sinoite (disilicon dinitride oxide) by SevenNet-0 (machine-learned potential) -> volume 12.2 Å³ per atom [experimental value: volume = 11.76 Å³/atom (diffraction)]
C16H22Br6F2N2Sn (P-1) by SevenNet-l3i5+D3(BJ) (machine-learned potential) -> volume 12.0 Å³ per atom [experimental value: volume = 12.91 Å³/atom (296 K, diffraction)]